Calculated properties

Formula & Symmetry & Theory & Result & expt. \\
\hline
AsClHg$_{3}$S$_{4}$ & P6$_{3}$mc, no. 186 & r2SCAN+D4 & magnetization M 0.0 μ_B/atom & - \\
GeSeTe$_{2}$Ti & Pnma, no. 62 & mBJ & calculated minimum direct gap minus fundamental gap with the modified Becke–Johnson potential 0.06 eV & - \\
α-CsO$_{4}$Re & - & r2SCAN & ρ$_{calc}$ 4.94 g/cm³; energy relative to the most stable decomposition products 10 meV atom⁻¹; cohesive energy E$_{c}$ 5.31 eV/atom & CsO4Re (orthorhombic H0_4, Pnma): density 4.99 g/cm³ \\
I$_{4}$In$_{2}$V & Pbam, no. 55 & PBE & formation energy per atom -0.5 eV/atom & - \\
C$_{2}$TaTi & R$\bar{3}$m, no. 166 & r2SCAN & ρ$_{calc}$ 9.86 g/cm³; energy relative to the most stable decomposition products 10 meV atom⁻¹; cohesive energy E$_{c}$ 7.86 eV/atom; N(E$_{F}$) 0.28 per eV per atom & - \\
Ti2Tc & I4/mmm & r2SCAN & ρ$_{calc}$ 6.75 g/cm³; energy relative to the most stable decomposition products 14 meV atom⁻¹; cohesive energy E$_{c}$ 5.60 eV/atom; N(E$_{F}$) 0.62 per eV per atom & - \\
ClSb$_{2}$Se & R$\bar{3}$m, no. 166 & r2SCAN+rVV10 & ρ$_{calc}$ 4.96 g/cm³; energy relative to the most stable decomposition products 59 meV atom⁻¹; cohesive energy E$_{c}$ 2.84 eV/atom; N(E$_{F}$) 0.04 per eV per atom & - \\
CF$_{2}$Gd$_{3}$N & P$\bar{3}$m1, no. 164 & r2SCAN+rVV10 & formation energy per atom -2.3 eV/atom & - \\
INa & P6$_{3}$/mmc, no. 194 & PBE & shear modulus μ 3 GPa; Young's modulus E 8 GPa & INa (Fm-3m): shear modulus 8.59 GPa; INa (NaCl structure, Fm-3m): Young's modulus 21.85 GPa (polycrystal, 298 K, Voigt-Reuss-Hill average of single-crystal constants, from single-crystal elastic constants) \\
CdO$_{13}$Si$_{3}$Y$_{4}$ & P6$_{3}$, no. 173 & r2SCAN & magnetization M 0.0 μ_B/atom & - \\
NaO$_{3}$Os & Pm$\bar{3}$m, no. 221 & r2SCAN linear response, mean field & Néel temperature in the mean-field approximation (linear response) 975 K & - \\
AgCsI$_{3}$ & I4/mmm, no. 139 & r2SCAN & volume 41 Å³/atom & - \\
F$_{3}$Mo & R$\bar{3}$c, no. 167 & r2SCAN+U & E$_{AFM}$ − E$_{FM}$ at the same geometry -14.1 meV per magnetic atom; change in ferromagnetic stabilization energy per 1% increase in volume -1.32 meV per magnetic atom; (V_↑↑ − V_↑↓)/V_↑↓ -1.60 %; FM/AFM ratio of local magnetic moment magnitudes 1.02; relative reduction in E$_{FM}$ − E$_{AFM}$ at ΔV/V = +1% -9.4 %; E_↑↑ − E_↑↓ with the same cell and atomic positions for both spin configurations 14 meV per magnetic atom & - \\
CdCs$_{2}$H$_{6}$Ni & Fm$\bar{3}$m, no. 225 & r2SCAN+rVV10 & volume 17 Å³/atom & - \\
NaMgSb & P63/mmc & HSEsol & calculated energy band gap 0.4 eV & - \\
Cl$_{6}$K$_{2}$NiPd & Fm$\bar{3}$m, no. 225 & r2SCAN+U+rVV10 & magnetization M 0.0 μ_B/atom & - \\
Gd2RuAl3 & P63/mmc & PBE & magnetization M 2.4 μ_B/atom & - \\
F$_{6}$Li$_{2}$Sn & P4$_{2}$/mnm, no. 136 & PBE & volume 12 Å³/atom & - \\
Cl$_{6}$IrTl & F$\bar{4}$3m, no. 216 & r2SCAN & formation energy per atom -0.7 eV/atom & - \\
beta-KP$_{2}$SbSe$_{6}$ & - & PBE & volume 30 Å³/atom & volume 27.52 Å³/atom (diffraction) \\
IrOSbY & P4/nmm, no. 129 & r2SCAN & formation energy per atom -1.8 eV/atom & - \\
As$_{4}$CuKZn & I$\bar{4}$m2, no. 119 & r2SCAN+rVV10 & magnetization M 0.0 μ_B/atom & - \\
Cu$_{2}$F$_{11}$Na$_{7}$ & P$\bar{1}$, no. 2 & r2SCAN & calculated E$_{g}$ (direct) 1.86 eV & - \\
Ti5Be4Zn & P4/mmm & r2SCAN & ρ$_{calc}$ 4.32 g/cm³; energy relative to the most stable decomposition products 39 meV atom⁻¹; cohesive energy E$_{c}$ 4.17 eV/atom; N(E$_{F}$) 0.30 per eV per atom & - \\